[PBEsol] InNiRuZr (F-43m, cubic): theoretical band gap = 0.00 eV
[r²SCAN] CoNi2Si6 (C2/m), (100) surface, 5.7 Å film: theoretical band gap = 0.00 eV
[HSE06] IrRh3P8 (P1): theoretical band gap = 1.00 eV
[BEEF-vdW] NiRuSc₂ (P4/mmm, tetragonal), (110) surface plane, thickness t = 9.0 Å: theoretical band gap = 0.00 eV
[HSE06] Mg₂N₂Zn (I4/mmm, tetragonal), (110) surface plane, thickness t = 6.6 Å: theoretical band gap = 1.87 eV
[HSE06] La₃N₃Ni₂P₂ (I4/mmm, tetragonal), (100) surface plane, thickness t = 5.7 Å: theoretical band gap = 0.00 eV
[PBEsol] Mn₃PdTi₄ (P4/mmm, tetragonal): theoretical band gap = 0.00 eV
[HSE06+D3] As2Se3 (P-3m1), sheet, 1 layer: theoretical band gap = 1.15 eV [experiment: bulk As2Se3 (amorphous): optical gap 1.75 eV (approximate)]
[r2SCAN+SOC] Rh₅Ti₆V (Cmmm, orthorhombic), (010) surface plane, thickness t = 19.3 Å: theoretical band gap = 0.00 eV
[HSE06] Al₈W₃, film with its surfaces parallel to the (100) planes, ~13 Å slab cut parallel to {320} of the tetragonal parent structure, with Ti occupying the outermost Al sites: theoretical band gap = 0.00 eV
[sX-LDA] lanthanum diselenide (Immm, orthorhombic): theoretical band gap = 1.47 eV [experiment: LaSe2 (P21/c): band gap 1.06 eV (film, optical transmission)]
[HSE06] Co₅CuPt₆, film with its surfaces parallel to the (010) planes, ~11 Å slab cut parallel to {110} of the tetragonal parent structure, with Ni occupying the outermost Co sites: theoretical band gap = 0.00 eV
[HSE06] GaLiO₆Si₂ clinopyroxene (C2/c, monoclinic), (001) surface plane, thickness t = 9.9 Å: theoretical band gap = 4.05 eV
[HSE06] Ag₃SbSn (P2₁/m, monoclinic): theoretical band gap = 0.00 eV
[HSE06] Hf₃O₁₂Y₄ (P-1, triclinic): theoretical band gap = 5.87 eV
[HSE06@PBE] cadmium(II) telluride: theoretical band gap = 1.36 eV [experiment: band gap 1.5 eV (bulk)]